Computed values

With DFT (r2SCAN), we obtain for P on the N site (site 2 of 4) in rhombohedral ScGa$_{3}$Al$_{2}$N$_{6}$ [R3] (1 out of 24) a cell length a of 5.635 Å, a lattice parameter c of 15.41 Å, a mean dopant-site bond length (CN = 4) of 2.266 Å and a relative variation of the volume per atom of 2.648 %.
Calculations on Sr on the Cs site in orthorhombic Cs$_{2}$Li$_{2}$HfSe$_{4}$ [C222] (1 out of 8) with DFT (r2SCAN) yield a cell length a of 6.308 Å, a unit cell dimension b of 14.24 Å, a lattice parameter c of 6.346 Å, a mean dopant-site bond length (CN = 16) of 3.955 Å and a relative variation of the volume per atom of -1.505 %.
Calculations on TaW2SnS8 [Imm2] with r2SCAN+rVV10 yield a cell length a of 3.315 Å, a unit cell dimension b of 24.71 Å and a lattice parameter c of 5.774 Å.
Calculations on Cd substituting for Ge in Hf4Co7Ge6 [Im-3m] (16.7% Cd) with DFT (r2SCAN) yield a cell length a of 7.841 Å, a mean dopant-site bond length (CN = 5) of 2.646 Å and a relative variation of the volume per atom of 2.406 %.
Calculations on N substituting for O in ScGeO [P4/nmm] (1 in 8) with DFT (r2SCAN) yield a cell length a of 3.721 Å, a lattice parameter c of 6.893 Å, a mean dopant-site bond length (CN = 4) of 2.044 Å and a relative variation of the volume per atom of 1.744 %.
Calculations on hexagonal MgScPt [P-62m] with DFT (r2SCAN) yield a cell length a of 7.060 Å, a lattice parameter c of 3.938 Å, a crystal density of 7.748 g cm⁻³, a ⟨d$_{NN}$⟩ of 2.735 Å and a smallest interatomic separation of 2.651 Å.
Calculations on monoclinic strontium pyrovanadate [C2/m] with hybrid DFT (HSE06) yield a cell length a of 7.584 Å, a unit cell dimension b of 9.755 Å, a lattice parameter c of 5.010 Å, a crystal density of 3.559 g cm⁻³, a ⟨d$_{NN}$⟩ of 1.834 Å and a lattice angle β of the conventional cell of 101.6 degrees.
Calculations on cubic SrLaCoH$_{6}$ [F-43m] with DFT (PBEsol) yield a cell length a of 7.270 Å, a crystal density of 5.038 g cm⁻³, a ⟨d$_{NN}$⟩ of 1.832 Å and a smallest interatomic separation of 1.619 Å.
With DFT (r2SCAN), we obtain for monoclinic In$_{5}$NP$_{2}$As$_{2}$ [Cm] a cell length a of 13.58 Å, a unit cell dimension b of 4.109 Å, a lattice parameter c of 10.07 Å, a crystal density of 5.463 g cm⁻³, a ⟨d$_{NN}$⟩ of 2.425 Å and a lattice angle β of the conventional cell of 120.1 degrees.
Calculations on Rh on the Cu site (site 2 of 2) in enargite-type Cu$_{3}$SbS$_{4}$ (1 out of 12) with DFT (r2SCAN) yield a cell length a of 7.518 Å, a unit cell dimension b of 6.565 Å, a lattice parameter c of 6.336 Å, a mean dopant-site bond length (CN = 4) of 2.258 Å and a relative variation of the volume per atom of 0.987 %.
Calculations on Ti on the Hf site in orthorhombic ordered HfTa$_{0.5}$Nb$_{0.5}$Ge [Immm] (1 out of 10) with DFT (r2SCAN) yield a cell length a of 3.818 Å, a unit cell dimension b of 3.871 Å, a lattice parameter c of 14.71 Å, a mean dopant-site bond length (CN = 5) of 2.738 Å and a relative variation of the volume per atom of -0.607 %.
With hybrid DFT (HSE06), we obtain for rhombohedral barium bismuthate [R3] a cell length a of 6.092 Å and a lattice parameter c of 16.85 Å.
Calculations on Zn on the B site in tetragonal potassium tetrahydroborate [P4$_{2}$/nmc] (1 out of 8) with DFT (r2SCAN) yield a cell length a of 4.713 Å, a lattice parameter c of 6.667 Å, a mean dopant-site bond length (CN = 4) of 1.609 Å and a relative variation of the volume per atom of 3.196 %.
Calculations on tetragonal YAuO [P4/nmm] with DFT (r2SCAN) yield a cell length a of 3.852 Å, a lattice parameter c of 7.204 Å, a crystal density of 9.377 g cm⁻³, a ⟨d$_{NN}$⟩ of 2.472 Å and a smallest interatomic separation of 2.223 Å.
Calculations on S substituting for Se (site 3 of 4) in AsSe2 [C2/m] (1 in 24) with r2SCAN+D3(BJ) yield a cell length a of 15.60 Å, a unit cell dimension b of 3.839 Å, a lattice parameter c of 12.00 Å, a d$_{avg}$ (doped site to nearest atom) of 2.220 Å and a relative variation of the volume per atom of -0.620 %.
Calculations on Hg substituting for Cd (site 2 of 3) in KLiCd3O4 [Cm] (6.67% Hg) with hybrid DFT (HSE06) yield a cell length a of 11.86 Å, a unit cell dimension b of 3.617 Å, a lattice parameter c of 8.616 Å, a mean dopant-site bond length (CN = 4) of 2.270 Å and a relative variation of the volume per atom of 0.372 %.
Calculations on Mg2Rh3Si [Cmmm] with DFT (r2SCAN) yield a cell length a of 4.239 Å, a unit cell dimension b of 12.73 Å and a lattice parameter c of 6.126 Å.
Calculations on Bi substituting for Pt (site 1 of 3) in PtS [P42/m] (6.25% Bi) with DFT (r2SCAN) yield a cell length a of 6.516 Å, a lattice parameter c of 6.665 Å, a mean dopant-site bond length (CN = 4) of 2.660 Å and a relative variation of the volume per atom of 2.779 %.
Calculations on tetragonal IrCu$_{7}$ [P4/mmm] with DFT (r2SCAN) yield a cell length a of 3.640 Å and a lattice parameter c of 7.190 Å.
Calculations on Sb on the Se site (site 2 of 2) in monoclinic Se$_{2}$S [P2$_{1}$] (1 out of 24) with r2SCAN+D3(BJ) yield a cell length a of 4.154 Å, a unit cell dimension b of 8.233 Å, a lattice parameter c of 4.775 Å, a mean dopant-site bond length (CN = 2) of 2.552 Å and a relative variation of the volume per atom of 0.763 %.
With hybrid DFT (HSE06), we obtain for Br substituting for O (site 3 of 3) in CsNbP2O8 [C2/m] (1 in 24) a cell length a of 8.843 Å, a unit cell dimension b of 5.335 Å, a lattice parameter c of 9.291 Å, a d$_{avg}$ (doped site to nearest atom) of 2.265 Å and a relative variation of the volume per atom of 4.644 %.
With r2SCAN+D3(BJ), we obtain for Se substituting for S (site 10 of 10) in Ta2W3S10 [P1] (1 in 20) a cell length a of 3.243 Å, a unit cell dimension b of 6.380 Å, a lattice parameter c of 14.16 Å, a mean dopant-site bond length (CN = 3) of 2.527 Å and a relative variation of the volume per atom of 0.842 %.
Calculations on tetragonal ScAgCr$_{2}$O$_{8}$ [I-4m2] with DFT (r2SCAN) yield a cell length a of 6.974 Å and a lattice parameter c of 6.085 Å.
With DFT (r2SCAN), we obtain for Br on the Te site (next to 3 Hf) in a sheet of Hf$_{2}$TiSe$_{2}$Te$_{4}$ (1 out of 12) a cell length a of 3.846 Å, a unit cell dimension b of 20.01 Å, a thickness between the outermost atoms of 3.632 Å, a mean dopant-site bond length (CN = 3) of 2.846 Å and an areal strain based on area per atom of -0.440 %.
With DFT (r2SCAN), we obtain for Ta on the Zr site in orthorhombic ZrNbO$_{4}$F [P222$_{1}$] (1 out of 4) a cell length a of 4.112 Å, a unit cell dimension b of 6.199 Å, a lattice parameter c of 7.242 Å, a mean dopant-site bond length (CN = 7) of 2.081 Å and a relative variation of the volume per atom of -1.075 %.
With DFT (r2SCAN), we obtain for Sn on the In site (next to 4 P) in monoclinic In$_{2}$Al$_{5}$P$_{4}$Sb$_{3}$ [Cm] (10% Sn doping) a cell length a of 13.87 Å, a unit cell dimension b of 4.152 Å, a lattice parameter c of 12.46 Å, a mean dopant-site bond length (CN = 4) of 2.683 Å and a relative variation of the volume per atom of 0.306 %.
With DFT (r2SCAN), we obtain for Co substituting for Ni in Pd3Ni3In14 [R3m] (1 in 6) a cell length a of 13.21 Å, a lattice parameter c of 8.092 Å, a mean dopant-site bond length (CN = 9) of 2.697 Å and a relative variation of the volume per atom of -0.090 %.
With DFT (r2SCAN), we obtain for CuPSe [Pnma] a cell length a of 11.52 Å, a unit cell dimension b of 3.722 Å and a lattice parameter c of 5.413 Å.
Calculations on LaFeGe3 [I4mm] with DFT (PBEsol) yield a cell length a of 4.306 Å, a lattice parameter c of 9.893 Å, a crystal density of 7.470 g cm⁻³, a ⟨d$_{NN}$⟩ of 2.457 Å and a smallest interatomic separation of 2.255 Å. Experiment gives it a = 4.366, c = 9.973 Å (295 K, diffraction).
Calculations on a two-dimensional crystal of Pt$_{3}$SeS$_{5}$ with DFT (PBEsol) yield a cell length a of 3.561 Å, a unit cell dimension b of 18.51 Å and a thickness between the outermost atoms of 2.617 Å.
With DFT (r2SCAN), we obtain for CaPtZnAl2 [I4mm] a cell length a of 4.150 Å, a lattice parameter c of 11.06 Å, a crystal density of 6.184 g cm⁻³, a ⟨d$_{NN}$⟩ of 2.633 Å and a smallest interatomic separation of 2.490 Å.
Calculations on orthorhombic lanthanum scandate [Pnma] with DFT (PBEsol) yield a cell length a of 5.773 Å, a unit cell dimension b of 8.047 Å, a lattice parameter c of 5.642 Å, a crystal density of 5.875 g cm⁻³, a ⟨d$_{NN}$⟩ of 2.147 Å and an avg. distance from Sc to its 6 NNs of 2.099 Å. As measured, it has a = 5.791, b = 8.095, c = 5.68 Å (diffraction, on the paper's own axes) and a density of 5.786 g/cm³ (perovskite, from unit-cell volume).